Calculated properties

formula	space group	case	functional	calculated VBM–CBM gap [eV]	experiment
Janus SnSSe	P3m1	P3m1 order with 50% unlike pairs	DFT (r2SCAN)	1.23	SnSSe (alloy, P-3m1): band gap = 1.59 eV (nanostructure, diffuse reflectance)
PtPb2	P-3m1	-	r2SCAN+rVV10	0.00	-
ordered W0.5Mo0.5Se2	P-6m2	-	GW (G0W0@PBE)	1.17	W0.5Mo0.5Se2 (monolayer, P63/mmc): optical gap = 1.63 eV (monolayer, 12 K, photoluminescence)
Cs2RbI3	I4/mmm	-	DFT (PBE)	3.75	-